When PdB [Pnma] is calculated with hybrid DFT (HSE06), the computed energy band gap is 0.00 eV.

When In<sub>4</sub>Bi [P-3m1] is calculated with DFT (r2SCAN) (remark: doubtful: differences from other cells or methods may come from unequal k-meshes, smearings or other settings), the unit-cell parameter a is 3.468 Å, the length of lattice vector c is 13.39 Å, the crystallographic density D<sub>x</sub> is 7.958 g/cm^3, the average nearest-neighbour interatomic distance is 3.314 Å and the Bi–neighbour distance averaged over the 12 closest atoms is 3.449 Å.

We ran DFT (PBEsol) on V2Cu2AlIn [P4mm] (1 + 1 superlattice) and found that its average DOS within approximately ±0.4 eV of the Fermi level is 0.591 states/eV per atom.

When MoW [P4/nmm] (2 + 2 superlattice) is calculated with DFT (r2SCAN), the Θ<sub>D</sub> (elastic) is 411.6 K.

We ran DFT (LDA) on Cr<sub>3</sub>Mo<sub>3</sub>Ge<sub>2</sub> [R-3] (SL with (m, n) = (2, 2)) and found that its average DOS within approximately ±0.4 eV of the Fermi level is 0.681 states/eV per atom.

We ran MACE-MPA-0 (machine-learned potential) on YbPdPtPb [P4/mmm] (SL with (m, n) = (1, 1)) and found that its V/N is 20.4 Å3/atom.

When Cu<sub>5</sub>Au<sub>5</sub>Sn<sub>2</sub> [P2<sub>1</sub>] (SL with (m, n) = (2, 2)) is calculated with DFT (r2SCAN), the heat of formation is 0.01 eV per atom.

When Cr<sub>2</sub>Ir<sub>2</sub>CoNi [Pm] (SL with (m, n) = (1, 1)) is calculated with DFT (r2SCAN), the heat of formation is 0.03 eV per atom.

When PtCo3 [Pm-3m] is calculated with DFT (PBEsol), the heat of formation is -0.04 eV per atom.

When HfInN<sub>2</sub> [P4/nmm] (SL with (m, n) = (2, 2)) is calculated with TASK, the average DOS within approximately ±0.4 eV of the Fermi level is 0.147 states/eV per atom.

We ran DFT (r2SCAN) on BaAuGa [Pnma] and found that its average DOS within approximately ±0.4 eV of the Fermi level is 0.467 states/eV per atom.

When α-SnS [Pnma] is calculated with r2SCAN+rVV10, the V/N is 24.6 Å3/atom. In the lab, SnS (Pnma) shows a volume of 24.19 Å³/atom (diffraction).

We ran DFT (PBEsol) on TaNbAl6 [P4/nmm] (2 + 2 superlattice) and found that its average DOS within approximately ±0.4 eV of the Fermi level is 0.168 states/eV per atom, its G<sub>Hill</sub> is 110.1 GPa, its polycrystalline Young's modulus (Hill) is 260.2 GPa, its VRH Poisson's ratio is 0.182, its polycrystalline longitudinal elastic wave velocity v<sub>l</sub> is 6.992 km/s and its polycrystalline shear wave velocity is 4.361 km/s.

We ran DFT (PBEsol) on VPt<sub>2</sub>Ga [P6<sub>3</sub>/mmc] and found that its crystallographic density D<sub>x</sub> is 13.85 g/cm^3, its average nearest-neighbour interatomic distance is 2.568 Å, its unit-cell parameter a is 4.189 Å, its length of lattice vector c is 8.057 Å and its V–neighbour distance averaged over the 14 closest atoms is 2.916 Å.

When Ba<sub>2</sub>Sr<sub>2</sub>SbBiO [I4mm] (SL with (m, n) = (1, 1)) is calculated with MACE-MPA-0 (machine-learned potential), the c<sub>44</sub> is 18.03 GPa, the highest Γ-point phonon frequency of the simulation cell is 260.1 cm^-1, the VRH Poisson's ratio is 0.249, the polycrystalline longitudinal elastic wave velocity v<sub>l</sub> is 3.283 km/s, the polycrystalline shear wave velocity is 1.898 km/s and the Θ<sub>D</sub> (elastic) is 190.6 K.

When a sheet of FeCl2 is calculated with rev-vdW-DF2, the average DOS within approximately ±0.2 eV of the Fermi level is 0.804 states/eV per atom, the spin polarization near E<sub>F</sub> is -100 % and the maximum spin magnetic moment on a single atom is 3.499 Bohr magnetons.

We ran DFT (PBEsol) on Mg<sub>2</sub>YSi<sub>2</sub> [I4/mmm] and found that its computed energy band gap is 0.00 eV.

When LuAgTe2 [P-3m1] is calculated with hybrid DFT (HSE06), the computed energy band gap is 1.34 eV.

When SrAuAs [P63/mmc] is calculated with MACE-MPA-0 (machine-learned potential), the V/N is 25.4 Å3/atom.

When Rh4Co2Al3Pt3 [Cmmm] (1 + 1 superlattice) is calculated with SevenNet-l3i5 (machine-learned potential), the heat of formation is -0.45 eV per atom.

When Ti2AgAu [Pmm2] (1 + 1 superlattice) is calculated with hybrid DFT (HSE06), the heat of formation is -0.21 eV per atom.

When Zr<sub>3</sub>In [Pm-3n] is calculated with DFT (r2SCAN), the unit-cell parameter a is 5.646 Å, the crystallographic density D<sub>x</sub> is 7.169 g/cm^3, the average nearest-neighbour interatomic distance is 2.906 Å and the In–neighbour distance averaged over the 12 closest atoms is 3.156 Å.

We ran DFT (r2SCAN) on NbCoSi [F-43m] and found that its VRH Poisson's ratio is 0.262, its polycrystalline longitudinal elastic wave velocity v<sub>l</sub> is 7.318 km/s, its polycrystalline shear wave velocity is 4.155 km/s and its Θ<sub>D</sub> (elastic) is 562.8 K.

We ran hybrid DFT (HSE06) on HfZrO4 [Pm] (1 + 1 superlattice) and found that its Hf–neighbour distance averaged over the 7 closest atoms is 2.157 Å and its Zr–neighbour distance averaged over the 7 closest atoms is 2.165 Å.

When HfZrSiGeSe<sub>8</sub> [I-4] (SL with (m, n) = (1, 1)) is calculated with PET-OMAD-S (machine-learned potential), the B<sub>0</sub> is 83 GPa.

When AlGaTe3 [Imm2] (1 + 1 superlattice) is calculated with DFT (r2SCAN), the electron band mass is 0.35 m0.

When MgNbFe<sub>2</sub> [Fm-3m] is calculated with DFT (PBEsol), the computed energy band gap is 0.00 eV.

We ran SevenNet-l3i5 (machine-learned potential) on LaYAl<sub>2</sub>O<sub>6</sub> [P4/mmm] (SL with (m, n) = (1, 1)) and found that its B<sub>0</sub> is 198 GPa.

We ran DFT (PBEsol) on BaLa2Co [R3m] and found that its average DOS within approximately ±0.4 eV of the Fermi level is 1.040 states/eV per atom.

When wurtzite zinc sulfide is calculated with hybrid DFT (HSE06), the B<sub>0</sub> is 75 GPa. In experiments on it, the bulk modulus is 76 GPa (single crystal).

We ran DFT (r2SCAN) on HfZrNi<sub>2</sub>Au<sub>2</sub>Al<sub>2</sub> [P3m1] (SL with (m, n) = (1, 1)) and found that its crystallographic density D<sub>x</sub> is 10.62 g/cm^3, its average nearest-neighbour interatomic distance is 2.550 Å, its unit-cell parameter a is 4.246 Å, its length of lattice vector c is 8.366 Å, its ⟨d<sub>NN</sub>⟩ for Zr is 2.542 Å and its ⟨d<sub>NN</sub>⟩ for Hf is 2.511 Å.

When La2AgAuIn6 [P4mm] (1 + 1 superlattice) is calculated with PET-OMAD-S (machine-learned potential), the heat of formation is -0.43 eV per atom.